Computed values

AlBTi2Zr [No. 123] / DFT-PBEsol / volume: 17 Å³/atom
La2Co2I [P-6m2] / DFT-PBEsol / volume: 24 Å³/atom
Cu2HgSiSTeSe2 [Cm] / hybrid DFT (HSE06) / volume: 23 Å³/atom
AgInSc2 [No. 225] / HISS / volume: 21 Å³/atom
AlLa2Pb [No. 38] / hybrid DFT (HSE06) / volume: 32 Å³/atom
Bi3AlSe6 [R3m] / DFT (LDA) / volume: 25 Å³/atom
MgS3Zn2 [No. 71] / DFT (r2SCAN) / volume: 17 Å³/atom
stannite Ag2CoS4Sn, under biaxial strain of +0.8% in the (100) plane / DFT (r2SCAN) / volume: 23 Å³/atom
TiRuCoGa [F-43m] / HSEsol / volume: 13 Å³/atom
HfMoTaW [No. 99] / DFT-PBEsol / volume: 17 Å³/atom
AlBAs2 [P-4m2], +1.5% biaxial strain in the (001) plane / DFT-PBEsol / volume: 18 Å³/atom
AuEuMg2 [No. 63] / DFT (r2SCAN) / volume: 25 Å³/atom
FeS [P63/mmc] / HSEsol / volume: 13 Å³/atom; vs experimental value: FeS (P-62c): volume 15.08 Å³/atom (294 K, diffraction)
ZnSiN2 [R-3m] / PET-OMat-S+D3(BJ) (machine-learned potential) / volume: 9 Å³/atom
K2N9Na [No. 12] / DFT-PBEsol / volume: 18 Å³/atom
F6KSb [No. 225] / DFT (r2SCAN) / volume: 23 Å³/atom
CaMoS4 [No. 88] / DFT (LDA) / volume: 22 Å³/atom
Ag5Si [P-62m] / SOGGA11 / volume: 18 Å³/atom
BiITe [No. 156] / DFT (LDA) / volume: 36 Å³/atom
Cd3SSe4Zn2 [No. 44], under biaxial strain of +1.5% in the (001) plane / DFT (r2SCAN) / volume: 26 Å³/atom
D022 NbNi3, uniaxial strain ∥ [110]: +1% / vdW-DF-cx / volume: 12 Å³/atom; vs experimental value: unstrained NbNi3 (I4/mmm): volume 12.14 Å³/atom (diffraction)
LiPdSc2 [No. 71] / HISS / volume: 19 Å³/atom
Ni5Ta [No. 65] / r2SCAN+rVV10 / volume: 11 Å³/atom
CGe2SiSn4 [No. 38], uniaxial strain ∥ [100]: -1.6% / r2SCAN+D3(BJ)-ATM / volume: 25 Å³/atom
Mg5O6Zn [No. 115] / mBEEF / volume: 14 Å³/atom
Ge3PbSi3Sn [No. 6] / DFT-PBEsol / volume: 25 Å³/atom
CaMoO6Pb2 [No. 12] / HISS / volume: 14 Å³/atom
SnCSi [Imm2], +1.2% biaxial strain in the (001) plane / DFT (r2SCAN) / volume: 17 Å³/atom
Al2Ga2N3As [P3m1] / DFT (r2SCAN) / volume: 13 Å³/atom
AsNaSr [No. 216] / r2SCAN+SOC / volume: 31 Å³/atom; vs experimental value: AsNaSr (P-62m): volume 27.04 Å³/atom (diffraction)
HgSc2Se2Te2 [C2], +3% biaxial strain in the (001) plane / N12 / volume: 34 Å³/atom
FeNbO6Pb2 [No. 225] / DFT-PBEsol (remark: not the ground state; doubtful: two programs disagree under PBEsol) / volume: 13 Å³/atom